DFT results

According to r2SCAN meta-GGA, triclinic Au13Ga2 [#2] has an average volume per atom of 17.9 Å^3/atom.

At the r2SCAN meta-GGA level, La3Mn2N5 [Immm] shows an average volume per atom of 14.6 Å^3/atom.

According to r2SCAN meta-GGA, tetragonal Sc2PtGe2 [#127] has an average volume per atom of 17.7 Å^3/atom.

At the r2SCAN+rVV10 level, monoclinic stannous hydrogen phosphate [#14] shows an average volume per atom of 12.6 Å^3/atom. In the lab, SnHPO4 (P21/c) shows a volume of 12.88 Å³/atom (diffraction).